[HSE06+D3(BJ)] GeS2O8 (space group C2/m), fluorine atom occupying an oxygen lattice site (F_O) (site 2 of 3), 1 of 24 replaced (remark: doubtful: it relaxed to a cell whose proportions differ from the given one's by over 8%): calculated widest gap near the Fermi level = 2.259 eV, calculated gap between filled and empty levels = 1.763 eV, net spin moment of the cell = 1 μB, largest spin moment on one atom = 0.282 μB
[r2SCAN0] wolframite-type nickel(II) molybdate (space group P2/c), titanium atom occupying a molybdenum lattice site (Ti_Mo), 1 of 8 replaced (remark: not the ground state; doubtful): calculated widest gap near the Fermi level = 1.850 eV; vs lab value: undoped NiMoO4 (P2/c): band gap 1.7 eV (polycrystal, 295 K, optical reflectance edge)
[revM06] In6ReO12 (space group R-3), neutral oxygen vacancy (V_O) (4-fold site), 38-atom simulation cell (remark: doubtful): calculated widest gap near the Fermi level = 3.113 eV
[GGA-PBEsol] alpha-V2O5 (space group Pmmn): calculated widest gap near the Fermi level = 1.820 eV, calculated gap between filled and empty levels = 1.820 eV; vs lab value: band gap 2.17 eV (n-type, bulk oxide)